First-principles data

crystal & space group & system & theory & remark & result & experimental value \\
\hline
BeBr2 & Ibam & - & r2SCAN+rVV10 & - & theoretical Eg 5.8 eV & - \\
B2 CoGa & Pm-3m & no spin & DFT-r2SCAN & - & bulk modulus K 204 GPa & - \\
KNaFe2AuO3 & C2 & - & DFT-r2SCAN & - & volume 18 Å^3/atom & - \\
Li3Cr4F12 & R-3 & - & r2SCAN+U & - & site magnetic moment (max.) 3.14 μ_B; Js 0.78 T; E(lowest non-FM order) − E(FM) 7 meV per magnetic atom & - \\
PdCrF6 & R-3 & - & r2SCAN+U & - & site magnetic moment (max.) 2.28 μ_B; Js 0.00 T & - \\
H4P2O2 & P1 & - & r2SCAN+D4 & - & volume 11 Å^3/atom & - \\
rock-salt potassium iodide & - & - & DFT-HSE06 & - & theoretical Eg 5.0 eV & band gap = 6.2 eV (B1 (NaCl-type)) \\
NaSnAs & P63mc & - & rev-vdW-DF2 & - & volume 27 Å^3/atom & - \\
Rb2CrCl4 & Cmce & - & r2SCAN+U+rVV10 & - & volume 29 Å^3/atom & Rb2CrCl4 (I4/mmm): volume = 29.78 Å³/atom (diffraction) \\
Rb2SnTe3 & C2/m & - & DFT-HSE06 & - & theoretical direct gap Eg^dir 1.53 eV & - \\
α-PtO2 & P-3m1 & compare: structure & PBE against the same structure & - & PBE energy above the lower-lying structure in the trial's report 1 meV per atom & - \\
K2CdSiTe4 & I-42m & - & r2SCAN+rVV10 & - & heat of formation -0.7 eV/atom & - \\
SrCaRu4As4 & C2/m & - & DFT-r2SCAN & - & crystallographic density Dx 7.31 g/cc; decomposition energy ΔEd (compound minus competing phases) 11 meV per atom; cohesive energy of the solid 4.80 eV/atom; total density of states (TDOS) at EF 0.29 per eV per atom & - \\
Ti2Zn & P63/mmc & - & DFT-PBEsol & - & theoretical Eg 0.0 eV & - \\
TcO3Cl & R3m & - & r2SCAN+rVV10 & - & heat of formation -1.2 eV/atom & - \\
CsScBr3 & P63/mmc & - & DFT-HSE06 & - & theoretical Eg 1.3 eV & - \\
SmN (samarium nitride) & P63mc & - & DFT-PBE & - & heat of formation -1.4 eV/atom & SmN (rock salt, Fm-3m): formation enthalpy = -330 kJ/mol \\
CoV2O4(OH) & Cc & - & DFT-r2SCAN & - & crystallographic density Dx 4.74 g/cc; decomposition energy ΔEd (compound minus competing phases) 53 meV per atom; cohesive energy of the solid 5.43 eV/atom & - \\
LaBi2O4Cl & P4/mmm & - & HSE06+D3 & - & volume 17 Å^3/atom & - \\
CaSiO2(OH)2 & Fdd2 & - & r2SCAN+rVV10 & - & crystallographic density Dx 2.90 g/cc; decomposition energy ΔEd (compound minus competing phases) 7 meV per atom; cohesive energy of the solid 5.36 eV/atom & CaSiO2(OH)2 (suolunite, Fdd2): density = 2.683 g/cm³ \\
CsReCl5 & P4/mmm & - & r2SCAN+rVV10 & - & site magnetic moment (max.) 1.72 μ_B; Js 0.00 T; E(lowest non-FM order) − E(FM) -55.5 meV per magnetic atom & - \\
KIrCl2F4 & C2/c & - & DFT-r2SCAN & - & current spin polarization P (maximized over direction) 0.0 %; maximum altermagnetic spin splitting 0.00 eV; avg. altermagnetic splitting ΔE_avg 0.000 eV; energy of the lowest non-altermagnetic order relative to the lowest altermagnetic order -4.9 meV per magnetic atom & - \\
La2NiFeO6 & P21/c & - & r2SCAN+U & - & current spin polarization P (maximized over direction) 0.0 %; maximum altermagnetic spin splitting 0.00 eV; avg. altermagnetic splitting ΔE_avg 0.000 eV; energy of the lowest non-altermagnetic order relative to the lowest altermagnetic order -11.7 meV per magnetic atom & - \\
Li3Cr2O5 & P1 & - & r2SCAN+U & the magnetic order is undecided & site magnetic moment (max.) 2.33 μ_B; Js 0.68 T; E(lowest non-FM order) − E(FM) 2 meV per magnetic atom & - \\